DFT results

Ba2SH2 [P-3m1] | DFT-r2SCAN | lattice constant a 4.514 Å | lattice constant c 7.348 Å | density 3.954 g/cm³ | mean distance to the nearest neighbour 2.814 Å | shortest distance from Ba to its first shell of neighbours 2.719 Å | longest distance from Ba to its first shell of neighbours 2.770 Å
HfPtPdCu [I-4m2] | DFT-r2SCAN | lattice constant a 3.986 Å | lattice constant c 7.731 Å | density 14.69 g/cm³ | mean distance to the nearest neighbour 2.776 Å
Ca2AuCu [Amm2] | DFT-r2SCAN | lattice constant a 4.398 Å | lattice constant b 4.117 Å | lattice constant c 10.81 Å | density 5.779 g/cm³ | mean distance to the nearest neighbour 2.839 Å
copper zinc silicon sulfide (Cu2ZnSiS4) [Pc], -1.2% biaxial strain in the (100) plane | DFT-r2SCAN | lattice constant a 6.113 Å | lattice constant b 6.293 Å | lattice constant c 9.458 Å | density 4.091 g/cm³ | mean distance to the nearest neighbour 2.194 Å | shortest distance from Cu to its first shell of neighbours 2.266 Å; vs observed: Cu2ZnSiS4 (Pc): a = 6.134 Å (synchrotron powder X-ray diffraction, on the paper's own axes); unstrained Cu2ZnSiS4 (β, orthorhombic): density = 3.981 g/cm³ (180 K, X-ray density)